First-principles data

Crystal; Symmetry; Method; Result; measured
ordered In₀.₅Al₀.₅P; No. 122; revPBE+D3; cell volume per atom 22.4 Å³ per atom; -
Au1 Eu1 Sb1; No. 194; HSE06; E_form -0.97 eV per atom; -
cubic barium zirconium oxide; No. 221; PBE0; cell volume per atom 14.7 Å³ per atom; volume 14.73 Å³/atom (diffraction)
α-bismuth sesquioxide; -; vdW-DF2; "longitudinal elastic wave velocity 3.13 km s⁻¹; speed of sound (shear) 1.77 km s⁻¹; Debye temperature (Θ_D) 219 K"; Debye temperature 316 K (α)